DFT results

At the PBEsol level, Cs2KAlF6 [Fm-3m] (on the lattice of Cs2KSbF6) shows a calculated band gap of 5.66 eV.

According to CAM-B3LYP, chalcopyrite CuBSe2 (-4.5% [001] uniaxial strain, lateral dimensions fixed) has a calculated band gap of 4.96 eV.

At the TPSS level, C15 TaV2 [Fd-3m, #227] shows a calculated band gap of 0.00 eV. In experiments on it, the band gap is 0 eV (C-15, a metal, no gap).

According to TPSS, WN [Cm] has a calculated band gap of 0.00 eV.

At the HSE06+D3(BJ) level, In3GaSe2S2 [R3m, #160] (ε_biax = +2% in the (0001) plane) shows a calculated band gap of 1.08 eV.

At the r2SCAN level, wurtzite BeSe [P63mc, #186] (shear strain of +4.5% between the [1-100] and [11-20] directions) shows a calculated band gap of 3.42 eV. In the lab, unstrained BeSe (F-43m) shows a band gap of 4.2 eV.

At the sX-LDA level, Te2O2I7Br [P1] shows a calculated band gap of 2.06 eV.

At the HSE06 level, CsTaO3 [Pm-3m, #221] shows a calculated band gap of 3.12 eV.

According to M06-SX, TiVMoCo [F-43m, #216] has a calculated band gap of 0.00 eV.

According to r2SCAN, Ni2CuGa [P4/mmm] has a calculated band gap of 0.00 eV.

At the PBEsol+SOC level, VRu2Zn [P4/mmm, #123] (pressurized to 4 GPa) shows a calculated band gap of 0.00 eV.

According to HSE06, LaYO2 [R-3m, #166] (pressurized to 1.5 GPa) has a calculated band gap of 0.00 eV.

At the vdW-DF level, K2PoI6 [I4/m, #87] shows a calculated band gap of 1.65 eV.

According to HSE06, Pb2HgSn3S6 [C2/m] has a calculated band gap of 0.82 eV.

According to DSH, B2NAs [I-42d, #122] has a calculated band gap of 3.09 eV.

According to WC, monoclinic Cu2SiS3 has a calculated band gap of 1.18 eV. When it is measured, the band gap is 2.56 eV (powder).

According to DD-RSH-CAM, Cd3STe2 [Imm2, #44] has a calculated band gap of 1.63 eV.

At the HSE06 level, CaGeP2O8 [C2/m, #12] (constrained to the SrGeP2O8 lattice) shows a calculated band gap of 6.11 eV.

At the r²SCAN+SOC level, WPt2Cu [P4/mmm, #123] (ε_biax = -1.5% in the (100) plane) shows a calculated band gap of 0.00 eV.

According to HSE06, BaMgF2 [R-3m, #166] has a calculated band gap of 0.00 eV.

According to PBEsol, Mg2AlNbO6 [R3, #146] has a calculated band gap of 3.74 eV.

At the r2SCAN level, Mn3AuN [Pm-3m, #221] (remark: not the ground state) shows a calculated band gap of 0.00 eV.

According to HSE06, TaVGa2 [Amm2, #38] has a calculated band gap of 0.00 eV.

At the HSE06 level, LaYSc2Au4Ga4 [C2/m, #12] shows a calculated band gap of 0.00 eV.